Calculated properties

| compound | symmetry | system | theory | remark | result | experimental value |
|---|---|---|---|---|---|---|
| InAlPSb | No. 160 | - | r²SCAN0 | - | computed lowest direct band-gap energy E_dir 1.166 eV | - |
| In₂GaP₂Sb | No. 119 | at 1 gigapascals | PBEsol | without LO-TO splitting | highest optical phonon frequency at Γ 315 cm⁻¹ | - |
| CrP₄ | No. 71 | - | PET-OMat-S (machine-learned potential) | - | maximum zone-centre phonon frequency ω_max of the modelled cell 411.4 cm⁻¹ | - |
| Na2GeCl4 | Cmmm | - | HISS | - | transverse wave speed cT in a polycrystalline solid 2.083 km s⁻¹; Debye temperature (elastic) 233.1 K | - |
| BaLa | No. 164 | cell parameters taken from BaSr | HSE03+SOC | - | computed E_gap 0.00 eV | - |
| WV₃N₄ | No. 25 | - | mBEEF | doubtful: it includes the strain energy of another functional's geometry | formation energy -1.01 eV/atom | - |
| anatase-type SnO₂ | No. 141 | - | r2SCAN | - | ΔE (vs. Pnma phase) -84.78 meV per atom | - |
| VCrB₂ | No. 38 | at 10 gigapascals | r²SCAN+rVV10 | - | density of states N(E) averaged over approximately EF ± 0.2 eV 0.497 states/eV per atom; Fermi velocity averaged over the Fermi surface 3.812 10⁵ m/s | - |
| Pt₂AgAu | No. 10 | - | r2SCAN | - | Pt-site bond length averaged over the 12 nearest neighbours 2.837 Å | - |
| LiC₂HO₂ | No. 2 | under uniaxial strain of -1.5% in the [100] direction | PBEsol | - | volume per atom 9.7 A^3/atom | unstrained LiC2HO2 (P-1): volume = 9.79 Å³/atom (120 K, diffraction) |
| 1T-ZrTe₂ | No. 164 | under uniaxial strain of +3% in the [11̄00] direction | HSE06+D3(BJ) | - | volume per atom 28.3 A^3/atom | - |
| LiZn₂GaS₄ | No. 121 | - | PBEsol | without LO-TO splitting | highest optical phonon frequency at Γ 403 cm⁻¹ | - |
| hcp Ag | P63/mmc | - | WC | - | density of states N(E) averaged over approximately EF ± 0.2 eV 0.283 states/eV per atom; Fermi velocity averaged over the Fermi surface 13.46 10⁵ m/s | - |
| AlZr₄InC₂ | No. 187 | - | OFR2 | - | volume per atom 17.6 A^3/atom | - |
| CaS₃ | No. 41 | - | SOGGA | - | mh* (harmonic average over directions) 0.583 m_0 | - |
| RuPtNiAl₃ | No. 99 | - | HSE06 | doubtful: it includes the strain energy of another functional's geometry | formation energy -0.96 eV/atom | - |